Simulation summary

At the HSEsol level, monoclinic CaZnO2 (space group P21/m) (at 2 gigapascals) shows a calculated smallest direct gap of 4.004 eV.
According to MACE-MPA-0 (machine-learned potential), tetragonal V4WIr5 (space group P4/mmm) has a frequency of the lowest Γ-point optical mode (negative values denote imaginary frequencies) of 41.79 cm⁻¹.
According to HSE06+D3, monoclinic CH4N2Se (space group P21/c) has a calculated E_g of 4.90 eV.
According to AM05, trigonal ordered In0.5Al0.5P0.5Sb0.5 (space group P3m1) has an average DOS within approximately ±0.2 eV of the Fermi level of 0.060 states/eV per atom, a G_Hill of 27.13 GPa, an E_VRH of 69.87 GPa, a C11 of 90.90 GPa, a C12 of 38.36 GPa and a C13 of 29.63 GPa.
At the hybrid DFT (HSE06) level, monoclinic NiCu2Sn4 (space group C2/m) shows a cell volume per atom of 19.1 Å^3/atom.
According to PET-OMAD-S (machine-learned potential), CdO (space group Fm-3m) (+2.25% uniaxial strain along [001]) has a strain energy per atom of 2.502 meV per atom and a uniaxial normal stress (compression negative) of 2.671 GPa.
At the hybrid DFT (HSE06) level, tetragonal FeRh4ZnCd2 (space group P4/mmm) (fixed FeRh4ZnIn2 cell) shows a calculated E_g of 0.00 eV.
According to DFT (r2SCAN), LuZnSn (space group P63/mmc) has a formation energy from the elements of -0.48 eV per atom.
According to DFT-PBEsol, cubic perovskite SrNbO3 (space group Pm-3m) has an average DOS within approximately ±0.2 eV of the Fermi level of 0.237 states/eV per atom.
At the DFT (r2SCAN) level, trigonal Pt2Al3 (space group P-3m1) (+2% strain applied along the [11-20] axis) shows a cell volume per atom of 16.1 Å^3/atom.
At the PET-OMat-S (machine-learned potential) level, rock-salt tantalum(IV) carbide (space group Fm-3m) shows a cell volume per atom of 11.2 Å^3/atom. In the lab, it shows a volume of 11.04 Å³/atom (diffraction).
According to DFT-PBEsol, tetragonal ordered Sn0.25Ge0.5Si0.25C (space group I-42m) has an energy difference ΔE with respect to the I-4 ordered configuration of -13.47 meV per atom.
According to DFT (r2SCAN), trigonal SrTaBiO6 (space group P312) has a cell volume per atom of 15.4 Å^3/atom.
According to vdW-DF-C09, MgZn7O8 (space group Cm) (+0.8% biaxial strain in the (100) plane) has a hole effective mass m_h* harmonically averaged over directions of 0.612 m0.
At the SevenNet-0 (machine-learned potential) level, Fe5Pt3 (space group C2/m) shows a formation energy from the elements of -0.16 eV per atom.
At the r2SCAN+D3(BJ)-ATM level, rhombohedral Sc3In2Al2N7 (space group R3m) shows a hole effective mass m_h* harmonically averaged over directions of 0.643 m0.
At the M05-2X level, GaBSb2 (space group P-4m2) shows a calculated smallest direct gap of 2.664 eV.
At the HSE12s level, cubic RhLi7 (space group Fm-3m) (sheared by +3.38% between the [001] and [110] axes) shows a calculated E_g of 0.00 eV.
According to DFT-PBEsol, Sc4InY2Sb7 (space group R-3m) (at 4.5 GPa) has a calculated E_g of 0.00 eV.
At the DFT-PBEsol level, orthorhombic Cu2InSn (space group Pmmn) (initial space group Pmmn) shows an average DOS within approximately ±0.2 eV of the Fermi level of 0.341 states/eV per atom, a G_Hill of 34.22 GPa, an E_VRH of 91.28 GPa, a Hill-averaged Poisson ratio of 0.334, a speed of sound (longitudinal, polycrystalline) of 4.078 km s⁻¹ and an aggregate shear-wave velocity V_S of 2.037 km s⁻¹.
According to DFT-PBEsol, monoclinic CaBiS2Br (space group C2/m) has a hole effective mass m_h* harmonically averaged over directions of 2.322 m0.
At the hybrid DFT (HSE06) level, KNiO6I (space group P312) (+2.4% uniaxial strain along [0001], other dimensions held) shows a calculated smallest direct gap of 3.256 eV, a median of the energy distribution of optical transitions of 6.403 eV, a strain energy per atom of 1.423 meV per atom and a uniaxial normal stress (compression negative) of 1.361 GPa.
At the rVV10 level, monoclinic C12H12O4 (space group C2/m) (at 1.5 gigapascals) (remark: without LO-TO splitting) shows a maximum zone-center phonon frequency (no LO-TO splitting) of 3119 cm⁻¹.
According to HISS, 1T-TiTe2 (space group P-3m1) (+1% uniaxial strain along [11-20], other dimensions held) has an average DOS within approximately ±0.2 eV of the Fermi level of 0.234 states/eV per atom and an average Fermi velocity of 4.404 10⁵ m/s.
According to hybrid DFT (HSE06), monoclinic ordered Mg0.5Hg0.5S (space group Cm) has a cell length a of 13.60 Å, a lattice parameter b of 4.114 Å, a lattice constant c of 7.047 Å, a mass density of 4.950 g/cc, a mean nearest-neighbour distance of 2.477 Å and a β (conventional cell) of 100.3 °.
According to DFT (r2SCAN), trigonal WMo2TiSe8 (space group P3m1) (+3.6% axial strain along [11-20] at fixed cross-section) has a calculated E_g of 0.00 eV.
At the DFT (r2SCAN) level, trigonal ordered LiTaSe1.5S0.5 (space group P3m1) shows a K_0 of 79 GPa.
At the PET-OMat-S (machine-learned potential) level, orthorhombic CoPdNi5 (space group Imm2) (remark: without LO-TO splitting) shows a maximum zone-center phonon frequency (no LO-TO splitting) of 266 cm⁻¹.
According to DFT-PBEsol, Zr2AlO (space group P63/mmc) has a formation energy from the elements of -1.50 eV per atom.
At the SCAN+rVV10 level, cubic RbVN2 (space group Fd-3m) (remark: doubtful) shows a hole effective mass m_h* harmonically averaged over directions of 0.285 m0.
At the DFT (r2SCAN) level, TcCuF6 (space group R-3) (remark: doubtful: two programs disagree under PBEsol) shows a mass density of 4.710 g/cc and a cell length a of 4.918 Å.
According to hybrid DFT (HSE06), Bi2WO6 (space group C2/m) (-2% biaxial strain in the (100) plane) has a calculated smallest direct gap of 3.160 eV.